| crystal | space group | case | experiment | method | remark | result |
|---|---|---|---|---|---|---|
| ReSeTe | P$\bar{6}$m2 | - | - | DFT (r2SCAN) | - | net magnetic moment μ 0.26 μB per atom |
| InAl2Sb2As | Imm2 | - | - | PET-OMat-S (machine-learned potential) | without LO-TO splitting | highest-frequency Γ mode without LO–TO splitting 330 1/cm |
| La$_2$MnAlO$_6$ | P4/mmm | at 12 GPa | - | PW91 | doubtful | net magnetic moment μ 0.35 μB per atom |
| erbium orthoniobate | I$\bar{4}$m2 | - | - | PET-OMat-S (machine-learned potential) | - | lowest ω$_{opt}$(Γ) (< 0 if imaginary) -157.2 1/cm |
| Cu$_2$ScAlO$_4$ | P$\bar{3}$m1 | - | - | RPBE | - | calculated smallest direct gap 2.170 eV |
| YSc$_2$Ga$_2$N$_5$ | R$\bar{3}$m | lattice fixed to that of YSc$_2$In$_2$N$_5$ | - | DFT-PBEsol | - | ⟨d$_{NN}$⟩ 2.291 Å; average distance from the Ga site to its 6 nearest neighbors 2.266 Å |
| thortveitite-type In2Ge2O7 | C2/m | -1.5% biaxial strain in the (001) plane | unstrained In2Ge2O7 (C2/m): volume 12.73 Å³/atom (300 K, diffraction) | DFT-PBEsol | - | atomic volume 12.8 Å³ per atom |
| Ge$_2$BiSbTe$_5$ | R3m | at 1.5 GPa | - | hybrid DFT (HSE06) | doubtful: the step to a band edge, which was taken from another method's bands, may not hold here | calculated band-gap energy 0.27 eV |